Computed values

* Nb₂HfC₂ (space group Immm): PET-MAD-S 1.6 (machine-learned potential) Hill shear modulus 122.0 GPa, Young's modulus (Voigt–Reuss–Hill average) 300.7 GPa, ν_VRH 0.233, polycrystalline longitudinal sound velocity 6.107 km/s, speed of sound (shear waves, polycrystal) 3.605 km/s, Debye characteristic temperature from elastic data 496.5 K
* SnNi₂Sb (space group P6̄m2): PET-OMat-S (machine-learned potential) average volume per atom 17.4 Å³/atom
* Al₂MgO₄ (space group R3m): rigid-ion Morse (force field) average volume per atom 9.3 Å³/atom [lab value: Al2MgO4 (Fd-3m): volume = 9.45 Å³/atom (diffraction)]
* Al₄Co₂Mn (space group R3̄m): DFT-HSE06 (remark: not the ground state) calculated bandgap 0.00 eV